First-principles data

In5Al3As8 (R3m), N substituting for As (site 3 of 8), 1 in 24
functional: DFT (LDA)
remark: doubtful: it includes the strain energy of another functional's geometry
ΔE_sub: 0.56 eV

orthorhombic silicon(IV) sulfide (Ibam)
functional: HSE06+D3
lattice constant a: 5.559 angstrom
b-axis lattice constant: 10.20 angstrom
lattice constant c: 5.534 angstrom
lab value: a = 5.564 Å (structure determination, on the paper's own axes)

Zr4WZn3 (P4/mmm), (110) surface, 7.1 Å film
functional: HSEsol
D(E) averaged from about 0.2 eV below to about 0.2 eV above EF: 0.835 states/eV per atom

TiRh2 intermetallic (Pnma), (100)-oriented surface, film 10.5 angstroms in thickness
functional: DFT (LDA)
vacuum work function: 4.22 eV

SrAuAg (Pnma), (110) surface, 7.9 Å film
functional: SG4
vacuum work function: 3.20 eV

Cu2AsCl(11-20) slab (P3m1), film 5.0 angstroms in thickness
functional: DFT-r2SCAN
electron affinity χ: 4.71 eV

In4TeS3 (Pm)
functional: DFT-PBEsol
E_f: -0.44 eV/atom

hexagonal YH3O3(0001) slab, film 8.7 angstroms in thickness
functional: SCAN
electron affinity χ: 1.18 eV

NaSrBi intermetallic, thin (10-10)-oriented layer, film thickness ~7 Å, plane indexed on the ordered lattice, Ca replacing the outermost Sr atoms
functional: DFT-HSE06
electron affinity χ: 3.09 eV

BiTeO3I (P21/c)
functional: DFT-PBEsol
theoretical largest spacing between adjacent energy levels near the Fermi level: 2.312 eV
theoretical E_gap (HOMO-LUMO): 2.312 eV

α-Al8Cr5, Ge_Al center (next to 9 Al and 3 Cr), sublattice concentration 1/16
functional: DFT (LDA)
remark: doubtful: it includes the strain energy of another functional's geometry
ΔE_sub: 0.41 eV

AuBa2O2I(11-20) slab (R-3m), film 10.8 angstroms in thickness
functional: rev-vdW-DF2
theoretical smallest valence-to-conduction band gap at the same k-point: 1.833 eV

indium aluminum antimonide InAlSb2 (P3m1)
functional: DFT-r2SCAN
G_VRH: 26.72 GPa
aggregate Young's modulus Y (VRH): 67.87 GPa
c11: 87.79 GPa
c12: 33.72 GPa
c13: 23.82 GPa
c33: 104.8 GPa

BaLa2Pt (R-3m), (11-20) surface, 8.4 Å film
functional: optB88-vdW
D(E) averaged from about 0.2 eV below to about 0.2 eV above EF: 1.591 states/eV per atom

K4Mg4As2BiSb (I4mm)
functional: DFT-HSE06
Debye temperature from elastic constants: 238.6 K

Nb2Li2Se3S(11-20) slab (P3m1), film 8.6 angstroms in thickness
functional: HISS
theoretical smallest valence-to-conduction band gap at the same k-point: 0.690 eV